DFT results

[PET-OMat-S (machine-learned potential)] rhombohedral aluminum chloride in R-3c: enthalpy of formation = -1.6 eV atom⁻¹; vs measured: AlCl3 (hexagonal): formation enthalpy = -704.2 kJ/mol (298 K)
[r²SCAN] rhombohedral TiW4 in R-3m, fixed TiTa4 cell: lowest zone-center optical phonon frequency (negative if imaginary) = 131.8 1/cm
[GGA-PBEsol] monoclinic MnFe2S4 in C2/m (remark: doubtful: the cells may be in different spin or electronic states, so their differences needn't come from the stated change): magnetic moment = 0.0 μ_B/atom
[GGA-PBEsol] rhombohedral SiGe in R-3m (remark: without LO-TO splitting): highest Γ-point phonon frequency = 481 1/cm; vs measured: Si0.5Ge0.5 (diamond-type random alloy, Fd-3m): highest zone-centre phonon = 490 cm⁻¹ (film, 300 K, Raman scattering)
[HSE06] tetragonal lithium phosphate in I-42m: lowest zone-center optical phonon frequency (negative if imaginary) = 251.8 1/cm
[HSE06] trigonal SrLaAg2Bi2 in P-3m1: theoretical electronic band gap = 0.0 eV
[PET-OMat-S (machine-learned potential)] tetragonal Au5Al3 in P4/mmm: V/N = 17 Å3/atom
[r²SCAN] cubic Ba2LaSbO6 in Fm-3m, fixed Ba2HoSbO6 cell (remark: without LO-TO splitting): highest Γ-point phonon frequency = 851 1/cm
[r²SCAN] orthorhombic MgZnSSe in Pmm2, under biaxial strain of -1% in the (001) plane: V/N = 23 Å3/atom
[PET-OMAD-S+D3(BJ) (machine-learned potential)] rhombohedral Zn5Se2Te3 in R3m (remark: without LO-TO splitting): highest Γ-point phonon frequency = 233 1/cm
[HSEsol] tetragonal W5Ru3 in P4/mmm: DOS near EF (about ±0.2 eV) = 0.811 states/eV per atom
[MACE-MPA-0 (machine-learned potential)] ZrPtAg2 in Cmcm: isotropic shear modulus μ (Hill approximation) = 37.69 GPa, Hill Young's modulus EH = 102.1 GPa, Poisson's ratio (Hill) = 0.354, longitudinal sound speed in the polycrystalline material = 3.819 km s⁻¹, polycrystalline shear wave velocity = 1.813 km s⁻¹, Debye characteristic temperature from elastic data = 231.0 K